[PBE0@PBE] BrClI4K2Sn (I4mm): calculated band gap = 2.0 eV
[HSE03] MoS4W, isolated sheet, ΔL/L_0 = +3% along the in-plane direction orthogonal to a shortest lattice vector, other dimensions clamped: calculated band gap = 2.0 eV
[PBEsol] Cl2Li2NbP2Ta (P-6m2): calculated band gap = 0.0 eV
[r2SCAN] Ba2O6PbTi (P4/mmm): calculated band gap = 0.4 eV
[HSEsol] trimagnesium diphosphide (Mg3P2) (P-3m1): calculated band gap = 1.8 eV [measured: Mg3P2 (Ia-3): band gap = 1.6 eV (approximate value)]
[B3LYP] ZrSiO4 (Cmmm): calculated band gap = 3.5 eV [measured: ZrSiO4 (body-centred tetragonal, I41/amd): band gap = 6.5 eV (approximate)]
[PBE+D3(BJ)] cadmoselite (cadmium(II) selenide): calculated band gap = 0.6 eV [measured: band gap = 1.74 eV (hexagonal)]
[PBE+D3(BJ)] bismuth monotelluride (BiTe) (F-43m): calculated band gap = 0.0 eV
[SCAN] AlBi2O6Ru (P4/mmm): calculated band gap = 0.0 eV
[B3LYP] As2GeOSi (Cc): calculated band gap = 1.9 eV
[PBEsol] AlLa2O6Sc (P2_1/c): calculated band gap = 4.3 eV
[rev-vdW-DF2] gamma-indium(II) selenide (R3m) (remark: doubtful: the gap is so narrow that the bands may be crossed or inverted): calculated band gap = 0.1 eV [measured: band gap = 1.29 eV (γ)]
[PBEsol] BaCuBi (P63/mmc), at 1 GPa: calculated band gap = 0.0 eV
[WC] hexagonal lanthanum sesquioxide (P-3m1): calculated band gap = 3.8 eV [measured: band gap = 5.5 eV (optical edge)]
[HSE06] Mg2O3Zn (P6_3mc): calculated band gap = 3.8 eV
[HSE06@PBE] lead(II) zirconate (PbZrO3) (Amm2), +2% equibiaxial strain in (001), other strain components zero: calculated band gap = 3.7 eV